Calculated properties

crystal  symmetry  system  theory  remark  result  observed
Sc2Se3  C2/m  -  r²SCAN+D3(BJ)  -  frequency of the lowest Γ-point optical mode (negative values denote imaginary frequencies) 64.37 cm⁻¹  -
orthorhombic InGa2AlAs4  Amm2  -  r²SCAN-L  -  atomic volume 24.3 Å³ per atom  -
Ge3P4  Fd-3m  -  MACE-MPA-0 (machine-learned potential)  -  enthalpy of formation 0.24 eV/atom  -
triclinic CuCd2As2O8  P-1  -  HSE06 hybrid DFT  -  calculated band gap 3.65 eV  -
orthorhombic VPd3  Fmmm  -  r2SCAN meta-GGA  -  electronic density of states near the Fermi level (within about 0.4 eV) 0.908 states/eV per atom; spin polarization near the Fermi level 37.11 %; highest spin moment of any atom 1.473 μ_B  -
Ba2Sc2O5  C2/m  -  DFT (PBEsol)  -  ρ_calc 5.080 g/cm^3; nearest-neighbor distance averaged over all atoms 2.118 Å; cell parameter a 11.68 Å; b-axis length 4.195 Å; cell parameter along the c axis 6.229 Å; cell angle beta (conventional cell) 107.8 degrees  -
marcasite FeS2  -  -  B1WC  -  calculated smallest direct gap 2.823 eV  -
SrCa2Si  P4/mmm  on the lattice of SrCa2Ga  HSE06 hybrid DFT  -  calculated band gap 0.00 eV  -
KLi2VO4  I-42m  -  PET-MAD-S 1.6 (machine-learned potential)  -  atomic volume 12.4 Å³ per atom  -
tetragonal CsRbLi2Se2  P4mm  -  HSE06 hybrid DFT  without LO-TO splitting  ω_max(Γ) 353 cm⁻¹  -
orthorhombic TiRhPt  Imm2  -  r2SCAN meta-GGA  -  enthalpy of formation -0.76 eV/atom  -
trigonal Ag2TeI6  P-31m  -  rVV10  without LO-TO splitting  ω_max(Γ) 134 cm⁻¹  -
tetragonal Ti4Zn  I4/mmm  +2.4% (100) biaxial strain, out-of-plane dimension fixed  r2SCAN meta-GGA  -  nearest-neighbor distance averaged over all atoms 2.856 Å; shortest Zn–neighbor distance in the first coordination shell 2.838 Å; longest Zn bond length in the first coordination shell 2.953 Å  -
triclinic In2AlGaB2P6  P1  -  r²SCAN+rVV10  -  CBM effective mass 0.35 m₀  -
BaSnF6  Fm-3m  -1.6% biaxial strain in the (001) plane  HSE06 hybrid DFT  -  frequency of the lowest Γ-point optical mode (negative values denote imaginary frequencies) -53.52 cm⁻¹  -
cubic Mg3CdS4  P-43m  -1.5% [001] uniaxial strain  DFT (PBEsol)  -  atomic volume 23.0 Å³ per atom  -
tetragonal Lu2PdAg  P4/mmm  -  HSE06 hybrid DFT  -  atomic volume 21.6 Å³ per atom  -
monoclinic SrCaS4  P2/c  -  DFT (PBEsol)  -  atomic volume 23.7 Å³ per atom  -
rhombohedral HgGa4P4Se  R3m  -  r²SCAN+rVV10  -  calculated band gap 1.18 eV  -
CdZn3S2Te2  R3m  -  DFT (PBEsol)  -  enthalpy of formation -0.49 eV/atom  -
monoclinic Pd4AuSn  C2  -  DFT (PBEsol)  -  aggregate shear-wave velocity VS 1.879 km/s; Debye characteristic temperature from elastic data 252.1 K  -
L12 HfIr3  -  -  HSE06 hybrid DFT  -  atomic volume 15.2 Å³ per atom  volume = 15.23 Å³/atom (diffraction)
tetragonal BaAgSi3  I4mm  -  mBEEF  -  enthalpy of formation -0.15 eV/atom  -
tetragonal Ca2PtAu  P4/mmm  -  DFT (PBEsol)  -  enthalpy of formation -0.79 eV/atom  -
NbOsAs  F-43m  -  GAM  -  atomic volume 17.8 Å³ per atom  -
SrPtWO6  P312  -  TASK  -  hole effective mass (harmonic mean over directions) 1.578 m₀  -
cubic Ba2CoSbO6  Fm-3m  -  DFT (PBEsol)  not the ground state; without LO-TO splitting  ω_max(Γ) 658 cm⁻¹  -
tetragonal MnCd3Se4  P-42m  -  HISS  -  hole effective mass (harmonic mean over directions) 0.394 m₀; highest spin moment of any atom 4.607 μ_B  -
rhombohedral Al4C3  -  shear strain of +1.8% between the [0001] and [11-20] directions  MACE-MPA-0+D3(BJ) (machine-learned potential)  -  strain energy per atom 1.069 meV per atom; τ 1.668 GPa  -
tetragonal TiTe  I4_1md  -  PBEsol+DMFT  -  highest long-lived on-site d-electron moment in the paramagnetic (PM) phase 0.152 μ_B; max. instantaneous d moment 1.710 μ_B; ratio of the quasiparticle effective mass to the band mass 1.252  -
GaAl3N4  R3m  -  DFT-LDA  -  calculated band gap 2.94 eV  GaAl3N4 (alloy, P63mc): band gap = 5.2 eV (film, doped, 295 K, photoluminescence)
trigonal Al3BN2P2  P3m1  -  MACE-MPA-0 (machine-learned potential)  -  elastic constant C44 54.23 GPa; Voigt-Reuss-Hill Poisson ratio ν_VRH 0.288; HV (empirical estimate) 8.820 GPa; longitudinal sound speed in the polycrystalline material 8.317 km/s; aggregate shear-wave velocity VS 4.539 km/s; Debye characteristic temperature from elastic data 636.1 K  -